Calculated properties

[r²SCAN] ordered In₀.₄Al₀.₆P (R3m), biaxially strained by +0.75% in the (101̄0) plane: calculated VBM–CBM gap = 1.36 eV
[GGA-PBEsol] Rh₃Li₂ (R3̄m), at the lattice parameters of Rh₃Ni₂: average DOS within approximately ±0.2 eV of the Fermi level = 0.765 states/eV per atom
[vdW-DF] Ti₄IrCo (P4/mmm), +3.6% shear, axes [100] and [001] (remark: doubtful): maximum site-projected spin moment = 0.295 μB
[HSE] Na₂CrO₄ (R3̄), biaxially strained by -0.5% in the (0001) plane: calculated VBM–CBM gap = 4.40 eV
[HSE] In₄NPBi₂ (P3m1), under 4 GPa pressure (remark: doubtful): average DOS within approximately ±0.2 eV of the Fermi level = 0.337 states/eV per atom
[vdW-DF2] PdGe2 (Cmce) (remark: doubtful: it includes the strain energy of another functional's geometry): heat of formation = 0.08 eV atom⁻¹
[GGA-PBEsol] Cr₂NiCu (P4/mmm): D_calc = 8.435 g cm⁻³, average nearest-neighbor distance = 2.418 angstrom, unit-cell edge length a = 3.419 angstrom, c-axis lattice parameter = 3.809 angstrom, mean bond length between the Ni site and its 12 nearest neighbours = 2.512 angstrom
[GGA-PBEsol] Eu₃SnZnTe₅ (R3m): magnetization M = 2.10 Bohr magnetons per atom
[BEEF-vdW] V5Ru4Co (P4/mmm): average DOS within approximately ±0.2 eV of the Fermi level = 1.444 states/eV per atom, spin polarization around the Fermi energy = 25.46 %, maximum site-projected spin moment = 1.296 μB
[r²SCAN] mitrofanovite Pt₃Te₄, under 0.5 GPa pressure: atomic volume = 24.1 Å^3/atom [experiment: Pt3Te4 (R-3m) at ambient pressure: volume = 23.21 Å³/atom (diffraction)]
[PET-OMat-S (machine-learned potential)] ScRhCoSi2 (C2), +1% uniaxial strain along [100], other dimensions held: E_strain = 1.284 meV atom⁻¹, applied uniaxial stress (σ > 0 for tension) = 2.739 GPa
[HSE06+D3] BiSeI (P21/m) (remark: doubtful: two programs disagree under rev-vdW-DF2): unit-cell edge length a = 6.913 angstrom